Computed values

With r2SCAN, we obtain for Al₂AsGa₃NP₃ [C222₁, #20] (+0.5% (001) biaxial strain) a computed smallest direct gap of 1.492 eV.

With HSE06, we obtain for MnCo2Ga3 [P4/mmm] a net magnetic moment of 0.99 μB/atom.

Calculations on MoO3 [Cmcm] (+1% uniaxial strain along [010]) with BEEF-vdW (remark: doubtful: it relaxed to a cell whose proportions differ from the given one's by over 8%) yield an energy relative to the unstrained cell of -0.072 meV/atom and a uniaxial stress, positive in tension of 0.187 GPa.

With PBEsol, we obtain for Sc2Al3BN6 [R3] a volume of 10.6 Å³/atom.

Calculations on AsHgSbSr₂ [Cmc2₁, #36] with GW (G₀W₀@r2SCAN) yield a computed band gap of 0.43 eV.

With SOGGA, we obtain for Ni₂SeTeY₇ [Imm2, #44] a density of states within about 0.4 eV of the Fermi level of 0.934 states/eV per atom.

With HSEsol, we obtain for ordered Sn₀.₅₆₂₅Si₀.₄₃₇₅ [P3m1, #156] (at a pressure of 4 GPa) a density of states within about 0.4 eV of the Fermi level of 0.108 states/eV per atom.

With PBEsol, we obtain for scandium arsenide [P6₃/mmc, #194] a density of states within about 0.2 eV of the Fermi level of 0.190 states/eV per atom, a mean Fermi velocity of 4.992 10⁵ m/s, a shear modulus (Hill average) of 57.88 GPa, a Young's modulus (Hill average) of 143.3 GPa, an elastic constant C11 of 144.1 GPa and an elastic constant C12 of 57.37 GPa.

With r2SCAN, we obtain for Co₂NiSi₅Ti [P3m1, #156] (uniaxial ε_[112̄0] = +1.6%, ε⊥ = 0) a reflectance at 589 nm of 42.24 %, a refractive index at 589 nm of 3.853, an extinction coefficient at 589 nm of 1.770, a refractive index at 193 nm of 1.835 and an extinction coefficient at 193 nm of 2.814.

With HSE06, we obtain for CdF₆Sn [R3̄, #148] a computed smallest direct gap of 6.168 eV.

With HSE06+D3, we obtain for Pt₂S₆Zr [C2/m, #12] (-0.5% uniaxial strain parallel to [010]) a computed band gap of 1.89 eV.

Calculations on rock-salt nickel monoxide (+1.6% biaxial strain in (001), no Poisson relaxation) with PBEsol (remark: not the ground state; doubtful; without LO-TO splitting) yield a highest zone-center phonon frequency of 320 cm-1. Experimentally, NiO (Fm-3m) has a highest zone-centre phonon of 399 cm⁻¹ (at room temperature, by infrared reflectivity, on a single crystal).